Calculated properties

DFT-r2SCAN predicts that lead incorporated on the germanium sublattice (Pb$_{\mathrm{Ge}}$) (site 1 of 2) in La$_{8}$Ge$_{5}$Te [I$\bar{4}$, #82] (sublattice concentration 1/10) has a lattice constant a of 9.487 Å, a lattice constant c of 9.440 Å, a mean distance from the doped site to its 8 nearest neighbours of 3.345 Å and a change in volume per atom of 1.492 %.

DFT-r2SCAN predicts that CaTi$_{2}$O$_{4}$ [Cmcm, #63] has a lattice constant a of 3.071 Å, a lattice constant b of 9.703 Å and a lattice constant c of 10.03 Å. As measured, it has a = 9.718, b = 9.96, c = 3.14 Å (orthorhombic CaTi2O4 type (Bbmm), Bbmm setting, single crystal X-ray diffraction, on the paper's own axes).

DFT-r2SCAN predicts that fluorine incorporated on the oxygen sublattice (F$_{\mathrm{O}}$) (site 4 of 4) in YLuTa$_{2}$O$_{8}$ [C2, #5] (6.25% F substitution) has a lattice constant a of 6.904 Å, a lattice constant b of 10.92 Å, a lattice constant c of 5.076 Å, a mean distance from the doped site to its nearest neighbour of 2.097 Å and a change in volume per atom of 0.404 %.

DFT-r2SCAN predicts that cadmium incorporated on the gold sublattice (Cd$_{\mathrm{Au}}$) (10-fold site) in PdAu$_{6}$ [P4/mmm, #123] (sublattice concentration 1/24) has a lattice constant a of 4.002 Å, a lattice constant c of 8.086 Å, a mean distance from the doped site to its 10 nearest neighbours of 2.864 Å and a change in volume per atom of 0.292 %.

DFT-r2SCAN predicts that Sc$_{6}$RuGa$_{2}$ [P$\bar{6}$2m, #189] has a lattice constant a of 7.616 Å, a lattice constant c of 3.716 Å, a density of 4.539 g/cm³, a mean distance to the nearest neighbour of 2.820 Å and a shortest distance between two atoms of 2.659 Å.

DFT-PBEsol gives Ru substituting for Ir in IrRh2Ni5 [I4/mmm] (1 in 4) a lattice constant a of 5.143 Å, a lattice constant c of 7.103 Å, a mean distance from the doped site to its 12 nearest neighbours of 2.542 Å and a change in volume per atom of -0.228 %.

r²SCAN+rVV10 predicts that nickel incorporated on the copper sublattice (Ni$_{\mathrm{Cu}}$) in orthorhombic CuGeO$_{3}$ (sublattice concentration 1/6) (remark: not the ground state) has a lattice constant a of 8.147 Å, a lattice constant b of 2.949 Å, a lattice constant c of 4.788 Å, a mean distance from the doped site to its 4 nearest neighbours of 1.972 Å and a change in volume per atom of -1.370 %.

DFT-r2SCAN predicts that BaIrNiAs$_{2}$ [I$\bar{4}$m2, #119] has a lattice constant a of 4.053 Å, a lattice constant c of 12.74 Å, a density of 8.538 g/cm³, a mean distance to the nearest neighbour of 2.614 Å and a shortest distance between two atoms of 2.410 Å.

DFT-r2SCAN predicts that tantalum incorporated on the platinum sublattice (Ta$_{\mathrm{Pt}}$) in fluorite-type PtIn$_{2}$ (sublattice concentration 1/8) has a lattice constant a of 6.446 Å, a mean distance from the doped site to its 8 nearest neighbours of 2.853 Å and a change in volume per atom of 1.994 %.

DFT-r2SCAN gives germanium incorporated on the silicon sublattice (Ge$_{\mathrm{Si}}$) (next to 4 Mo, 3 Si and 3 Ti) in Ti$_{4}$Mo$_{2}$Si$_{5}$ [C2/c, #15] (sublattice concentration 1/20) a lattice constant a of 9.221 Å, a lattice constant b of 16.48 Å, a lattice constant c of 5.023 Å, a mean distance from the doped site to its 10 nearest neighbours of 2.676 Å and a change in volume per atom of 0.349 %.

DFT-r2SCAN predicts that Mg6ZrS8 [I4/mmm] has a lattice constant a of 7.369 Å and a lattice constant c of 10.42 Å.

DFT-r2SCAN gives iron incorporated on the vanadium sublattice (Fe$_{\mathrm{V}}$) in Ti$_{2}$V$_{2}$C$_{3}$N [R$\bar{3}$m, #166] (sublattice concentration 1/8) a lattice constant a of 2.982 Å, a lattice constant c of 28.99 Å, a mean distance from the doped site to its 6 nearest neighbours of 2.071 Å and a change in volume per atom of -0.338 %.

DFT-r2SCAN predicts that Y$_{2}$Ni$_{3}$TiGe$_{4}$ [C222, #21] has a lattice constant a of 5.675 Å, a lattice constant b of 5.680 Å and a lattice constant c of 10.31 Å.

r²SCAN+D3(BJ) predicts that ZrTiSn$_{2}$S$_{8}$ [P2/m, #10] has a lattice constant a of 6.323 Å, a lattice constant b of 3.596 Å and a lattice constant c of 11.71 Å.

DFT-r2SCAN predicts that Cl substituting for Se in a sheet of Mg2SeI2 (1 in 9) has a lattice constant a of 4.058 Å, a height between the outermost atoms of 6.616 Å, a mean distance from the doped site to its 6 nearest neighbours of 2.943 Å and a change in area per atom of 0.865 %.

DFT-r2SCAN gives Si substituting for Al in Ru3Al2B2 [Cmmm] (1 in 10) a lattice constant a of 3.025 Å, a lattice constant b of 17.61 Å, a lattice constant c of 2.911 Å, a mean distance from the doped site to its 14 nearest neighbours of 2.706 Å and a change in volume per atom of -0.451 %.